Crystal, Space group, System, measured, Method, Remark, Result
ordered Mg0.6Zn0.4Se, "I-4m2, #119", -, -, r2SCAN+D3(BJ), -, effective mass of electrons 0.18 m_0
beryllium copper bromide (BeCu2Br4), "I-42m, #121", -, -, PET-OMat-S+D3(BJ) (machine-learned potential), -, single-crystal elastic constant C44 19.61 GPa; maximum phonon frequency at Γ (simulation cell) 481.4 cm⁻¹; Poisson's ratio (Hill) 0.329; longitudinal sound velocity vl (polycrystalline) 3.195 km s⁻¹; polycrystalline shear wave velocity 1.613 km s⁻¹; θD^el 189.8 K
Cl2HgO2SnSr, "Cm, #8", -, -, mBEEF, doubtful, harmonic average of the effective mass of holes over crystal directions 1.924 m_0
AsPRu, "Pmn21, #31", -, -, BEEF-vdW, -, ΔEf -0.44 eV/atom
NbFePtPd intermetallic, "I-4m2, #119", on the lattice of VFePtPd, -, PBEsol, without LO-TO splitting, highest-frequency Γ mode without LO–TO splitting 229 cm⁻¹
zinc-blende AlN, -, +3% biaxial strain in the (001) plane, -, MEAM (force field), -, strain energy per atom 7.666 meV atom⁻¹; mean biaxial stress (tension positive) 2.966 GPa
ordered TaWS3.5Se0.5, "P3m1, #156", -, -, HSE06+D3(BJ), -, ΔEf -1.08 eV/atom
cadmium zirconium oxide (Cd6ZrO8), "Fm-3m, #225", -, -, r2SCAN, doubtful, mean clamped-ion dielectric constant 4.964; n∞ (orientational average) 2.228
Sc2CuZn3, R-3m, -, -, r2SCAN, -, electronic density of states near the Fermi level (within about 0.2 eV) 0.590 states/eV per atom; orientationally averaged unscreened plasma frequency 4.285 eV; basal-plane Drude plasma energy ħω_p 4.357 eV; unscreened plasma frequency along c 4.137 eV; direction-averaged resistivity scaling figure of merit (ρ0λ) 13.47 10⁻¹⁶ Ω m²; product of resistivity and electron mean free path in the ab plane 13.16 10⁻¹⁶ Ω m²
Ba6Bi3Br2I, "C2/m, #12", -, -, AM05, -, harmonic average of the effective mass of holes over crystal directions 0.471 m_0
yttrium tungsten oxide (YWO4), "Cmmm, #65", -1% biaxial strain in the (001) plane, -, PET-OMAD-S (machine-learned potential), -, atomic volume 12.8 Å³ per atom
TaPtRhZn intermetallic, "I-4m2, #119", -, -, SevenNet-l3i5 (machine-learned potential), -, single-crystal elastic constant C44 66.55 GPa; Poisson's ratio (Hill) 0.390
VRuPtAu intermetallic, "Pmmm, #47", +1.5% biaxial strain in the (100) plane, -, r2SCAN, doubtful, a-axis length 3.749 Å; lattice parameter b 3.927 Å; unit cell dimension c 4.107 Å; theoretical density 14.94 g/cm^3; mean nearest-neighbour distance 2.715 Å; shortest V nearest-neighbour distance 2.715 Å
TiNbNi2Zn2 intermetallic, "P-3m1, #164", +1% uniaxial strain along [1-100], -, r2SCAN+rVV10, -, atomic volume 13.3 Å³ per atom
Mg2Y3Sc intermetallic, "P4/mmm, #123", -, -, r2SCAN, without LO-TO splitting, highest-frequency Γ mode without LO–TO splitting 225 cm⁻¹
ordered Ba0.5Sr0.5PtNi, "Imm2, #44", -, -, HSE06, -, computed energy gap 0.00 eV
VCl2, C2/m, +4.5% shear strain between [010] and [001], -, LDA (VWN), -, largest single-site spin moment (m_max) 2.405 μB
HfPdCu4 intermetallic, "F-43m, #216", -, -, SCAN, -, atomic volume 13.1 Å³ per atom
Ti2Al3 intermetallic, "Fdd2, #43", -, -, PET-OMAD-S (machine-learned potential), -, lowest optical phonon frequency at Γ (imaginary shown as negative) 97.29 cm⁻¹
AsCoS4, "C2/m, #12", -, -, rev-vdW-DF2, doubtful: it includes the strain energy of another functional's geometry, ΔEf -0.35 eV/atom
Al3BSb4, "P-4m2, #115", -, -, PBEsol, -, B0 61 GPa
Pt2CuLi intermetallic, "Fm-3m, #225", -, -, HSEsol, -, electronic density of states near the Fermi level (within about 0.2 eV) 0.375 states/eV per atom; Fermi velocity averaged over the Fermi surface 6.622 10⁵ m/s; G_VRH 42.00 GPa; aggregate Young's modulus Y (VRH) 116.6 GPa; single-crystal elastic constant C11 185.6 GPa; single-crystal elastic constant C12 168.4 GPa
Mg3Cu3Ge, R-3m, -, -, PET-MAD-S 1.6 (machine-learned potential), -, lowest optical phonon frequency at Γ (imaginary shown as negative) -51.95 cm⁻¹
TaNbTi, Imma, -, -, HSE06, -, computed energy gap 0.00 eV
In2Al3As5, I-4m2, -, -, r2SCANh, -, computed Eg (direct) 1.915 eV
wurtzite BN, -, +1% biaxial strain in the (11-20) plane, unstrained BN (F-43m): volume = 5.91 Å³/atom (diffraction), PET-OMat-S (machine-learned potential), -, atomic volume 6.1 Å³ per atom
In4BAs3Sb2, Cm, -, -, HSE06, doubtful: the gap is so narrow that the bands may be inverted, harmonic average of the effective mass of holes over crystal directions 0.055 m_0
ordered Sn0.6Ge0.4S2, "P-3m1, #164", -2.4% biaxial strain in the (0001) plane, -, r2SCAN+rVV10, -, ε⊥ (normal to the (0001) plane) 1.681 %
barium strontium sulfide (BaSr2S3), "Immm, #71", -, -, HLE16, -, harmonic average of the effective mass of holes over crystal directions 1.235 m_0
copper nickel oxide (CuNiO2), "Pmmm, #47", -, -, HSE06, doubtful: it relaxed to a cell whose proportions differ from the given one's by over 8%, magnetic moment 0.25 μ_B/atom
Ir2PtCuAl4, C222, -, -, PBEsol, -, lowest optical phonon frequency at Γ (imaginary shown as negative) 82.74 cm⁻¹; electron-phonon interaction constant lambda 0.229; electron mean free path at 300 K 11.84 nm
AsGa2In2NPSb, "Pm, #6", -, -, r2SCAN+SOC, -, atomic volume 22.7 Å³ per atom